Simulation summary

Ag₃Al₄ (R3̄m, rhombohedral) | r2SCAN meta-GGA | V/N: 16.4 Å^3/atom
Ta₈V₃Mo (I4mm, tetragonal) | MACE-MPA-0 (machine-learned potential) | V/N: 16.8 Å^3/atom
VMoSi (P6̄2m, hexagonal) | BEEF-vdW | V/N: 14.2 Å^3/atom
Sr₂InAu₃Ge₄ (P4̄m2, tetragonal) | HSE06 hybrid DFT | V/N: 22.2 Å^3/atom
MgBe₂P₂ (P3̄m1, trigonal) | r2SCAN meta-GGA | V/N: 14.3 Å^3/atom
TiNiSi-type LaPdSn | r2SCAN meta-GGA | V/N: 24.6 Å^3/atom
Yb₂GdIn₃ (P3̄m1, trigonal) | r2SCAN meta-GGA | V/N: 26.8 Å^3/atom
D023 MgAg3 (I4/mmm) | r2SCAN meta-GGA | V/N: 17.4 Å^3/atom [observed: MgAg3 (Pm-3m): volume 17.34 Å³/atom (diffraction)]
AuAlSe₂ (C2/m, monoclinic) | DFT (PBEsol) | V/N: 22.6 Å^3/atom
VMoPd₄ (P4/mmm, tetragonal) | SevenNet-l3i5 (machine-learned potential) | V/N: 15.0 Å^3/atom
InBi3S2SeTe3 (Imm2) | r2SCAN meta-GGA | V/N: 29.4 Å^3/atom
Sc2S3 (Fddd) | r2SCAN meta-GGA | V/N: 21.4 Å^3/atom
V₄SbSe₈ (F4̄3m, cubic) | DFT (PBEsol) | V/N: 20.5 Å^3/atom
Sn₂Ge₂S₃Se₅ (Pm, monoclinic) | HSE06+D3 | V/N: 23.9 Å^3/atom
Ga₂SeS₄ (I4/m, tetragonal) | r2SCAN meta-GGA | V/N: 22.2 Å^3/atom
Al₄Ti₃O₁₂ (R3̄, rhombohedral) | DFT (PBEsol) | V/N: 9.4 Å^3/atom
Ag₄Al₃ (Cm, monoclinic) | DFT (PBEsol) | V/N: 16.3 Å^3/atom
ScZrRuFe (F4̄3m, cubic) | DFT (PBEsol) | V/N: 15.6 Å^3/atom
Sc₂Cu₄Al₅Ga (Cmmm, orthorhombic) | DFT (PBEsol) | V/N: 15.4 Å^3/atom
AuCu₂SbS₄ (Fmm2, orthorhombic) | PET-OMat-S (machine-learned potential) | V/N: 21.2 Å^3/atom
NbCr₆SnGe₅ (P6̄m2, hexagonal) | DFT (PBEsol) | V/N: 13.9 Å^3/atom
Mn₂Rh₂CoIrSi₂ (P4̄m2, tetragonal) | DFT (PBEsol) | V/N: 12.5 Å^3/atom
Al₅NAs₃Sb (Cm, monoclinic) | PET-OMAD-S (machine-learned potential) | V/N: 20.7 Å^3/atom
PdPtSn₄ (P4/mmm, tetragonal) | DFT-LDA | V/N: 21.8 Å^3/atom